Calculated properties

We ran PBEsol+DMFT on HfRuSb (F-43m, #216) and found that its theoretical bandgap is 0.00 eV.
We ran HSE12s on LaRu2GeSi (I4mm) (on the lattice of LaCo2GeSi) and found that its theoretical bandgap is 0.00 eV.
We ran B3LYP+SOC on Cd2Ge2AsP2Sb (C2, #5) and found that its theoretical bandgap is 0.65 eV.
We ran DD-r2SCANH on Sr5SSe4 (I4/mmm) and found that its theoretical bandgap is 3.89 eV.
When Sc2GaAlN4 (C2/m, #12) is calculated with r2SCAN+rVV10, the theoretical bandgap is 1.51 eV.
We ran HISS on Sn5SSe3Te (R3m, #160) (under uniaxial strain of +1.5% in the [0001] direction) and found that its theoretical bandgap is 0.33 eV.
We ran HISS on Mg2PbSiSb4 (I-4, #82) and found that its theoretical bandgap is 0.85 eV.
We ran HSE06 on Cu2HgSnS4 (I-42m, #121) (under uniaxial strain of -1.6% in the [100] direction) and found that its theoretical bandgap is 0.84 eV. When unstrained Cu2HgSnS4 (I-42m) is measured, the band gap is 0.83 eV (powder, UV/Vis/NIR diffuse reflectance).
We ran HSE06 on ZrHfNb2N4 (P3m1, #156) and found that its theoretical bandgap is 0.00 eV.
When KTaO3 (Cmmm, #65) is calculated with HSE06, the theoretical bandgap is 3.59 eV. Experimentally, KTaO3 (cubic perovskite, Pm-3m) has a band gap of 3.57 eV (electroreflectance).
When CrSi2 (Fddd, #70) (biaxial ε_∥ = +2%, (001) plane) is calculated with HSE06, the theoretical bandgap is 0.76 eV. Experiment gives unstrained CrSi2 (C40, P6222) a band gap of 0.35 eV (thermal gap, resistivity and Hall effect).
When MgScTi (I4mm, #107) is calculated with PBEsol, the theoretical bandgap is 0.00 eV.